Task: estimate the PET-OMAD-S (machine-learned potential) result for mercury silver aluminum sulfide (Hg2AgAlS4) (space group I-42m, No. 121).
Answer: mean atomic volume 23 Å^3/atom

Q: What does PET-MAD-S 1.6 (machine-learned potential) give for NbRuCo2 intermetallic (space group P4/mmm, No. 123)?
A: The mean atomic volume is 13 Å^3/atom.

Task: estimate the HSE06+D3(BJ) result for Mo4Se5STe2 (space group P1, No. 1).
Answer: calculated smallest direct gap 1.591 eV and harmonic average of the effective mass of holes over crystal directions 0.857 m0

Q: What does DFT-PBEsol give for GaAl3AsSb3 (space group R3m, No. 160) (uniaxial strain ε = +3% along [1-100])?
A: The E_strain is 6.270 meV atom⁻¹ and the σ (uniaxial, tension positive) is 2.432 GPa.

Task: estimate the AFQMC result for zinc-blende GaP (space group F-43m).
Answer: atomization energy per atom 3.765 eV atom⁻¹
Measurements on it find a cohesive energy of 697 kJ/mol (heats of formation).

Task: estimate the DFT-HSE06 result for ZnAl3 intermetallic (space group P-6m2, No. 187).
Answer: c13 60.87 GPa, c33 99.53 GPa, c44 9.68 GPa, Hill-averaged Poisson ratio 0.391, longitudinal acoustic velocity (polycrystalline average) 5.117 km s⁻¹ and polycrystalline transverse sound velocity 2.161 km s⁻¹

Q: What does DFT-r2SCAN give for calcium nickel ruthenium silicide (CaNiRuSi2) (space group I-4m2, No. 119)?
A: The ρ is 5.345 g cm⁻³, the avg. NN distance rNN is 2.487 angstrom, the lattice parameter a is 3.974 angstrom, the c lattice constant is 10.07 angstrom and the Ni-site bond length averaged over the 4 nearest neighbours is 2.336 angstrom.

Task: estimate the DFT-PBEsol result for VNb3CN3 (space group P3m1, No. 156).
Answer: bulk elastic modulus 323 GPa

Task: estimate the DFT-r2SCAN result for Ba3Ga3Ge2SbO14 (space group P321).
Answer: ΔEf -2.4 eV atom⁻¹

Task: estimate the rVV10 result for Po3TeSe8 (space group C2) (remark: doubtful: the gap is so narrow that the bands may be inverted).
Answer: harmonic average of the effective mass of holes over crystal directions 0.129 m0

Task: estimate the DFT-PBEsol result for InGa4PSb4 (space group I-4, No. 82).
Answer: bulk elastic modulus 54 GPa

Task: estimate the DFT-PBEsol result for Zn5S4Te (space group R3m, No. 160).
Answer: G_Hill 31.40 GPa, Young's modulus (Voigt–Reuss–Hill average) 81.96 GPa, c11 115.5 GPa, c12 51.41 GPa and c13 40.75 GPa

Q: What does N12-SX give for strontium platinum hydride (Sr2PtH4) (space group I4/mmm, No. 139) (+2% isotropic strain within the (001) plane)?
A: The calculated energy gap is 1.3 eV.

Task: estimate the SevenNet-l3i5 (machine-learned potential) result for Li6PO5Cl (space group F-43m).
Answer: ΔEf -2.2 eV atom⁻¹

Q: What does DFT (LDA) give for tantalum arsenide (TaAs) (space group I4_1md, No. 109) (shear strain of +1.5% between the [001] and [110] directions) (remark: without LO-TO splitting)?
A: The highest-frequency Γ mode without LO–TO splitting is 264 cm^-1.
In experiments on unstrained TaAs (non-centrosymmetric body-centred tetragonal, I41md), the highest zone-centre phonon is 260.9 cm⁻¹ (single crystal, 300 K, polarized Raman scattering).

Q: What does SG4 give for Mg9InSn2 (space group P4/mmm)?
A: The density of electronic states g(E) within roughly 0.4 eV on either side of the Fermi level is 0.386 states/eV per atom.

Task: estimate the WC result for LaBi2O4Br (space group P4/mmm, No. 123) (uniaxial strain ε = +0.8% along [100]).
Answer: calculated smallest direct gap 1.223 eV

Q: What does WC give for RbMgCl3 (space group Pm-3m) (-1% biaxial strain in the (110) plane) (remark: without LO-TO splitting)?
A: The highest-frequency Γ mode without LO–TO splitting is 308 cm^-1.

Task: estimate the DFT-PBEsol result for InYAl4 intermetallic (space group P-3m1, No. 164).
Answer: density of electronic states g(E) within roughly 0.4 eV on either side of the Fermi level 0.498 states/eV per atom, c11 107.4 GPa, c12 56.93 GPa, c13 46.73 GPa, c33 142.0 GPa and c44 9.06 GPa

Q: What does DFT (LDA) give for copper gallium iron telluride (Cu2GaFeTe4) (space group I-4, No. 82)?
A: The net spin moment is 0.4 μB per atom.

Q: What does PBEsol0 give for MgHgS2 (space group R3m)?
A: The calculated smallest direct gap is 2.274 eV.

Task: estimate the DFT (LDA) result for aluminum lead bromide (Al2PbBr6) (space group R3, No. 146) (remark: without LO-TO splitting).
Answer: highest-frequency Γ mode without LO–TO splitting 476 cm^-1

Task: estimate the DFT (LDA) result for TiNiIn intermetallic (space group P6_3/mmc, No. 194).
Answer: ΔEf -0.3 eV atom⁻¹

Q: What does DFT-r2SCAN give for InGaAlBSb4 (space group P222, No. 16)?
A: The ρ is 5.355 g cm⁻³, the avg. NN distance rNN is 2.497 angstrom, the lattice parameter a is 5.986 angstrom, the unit-cell parameter b is 6.039 angstrom, the c lattice constant is 6.085 angstrom and the average nearest-neighbor distance around Ga (CN = 4) is 2.669 angstrom.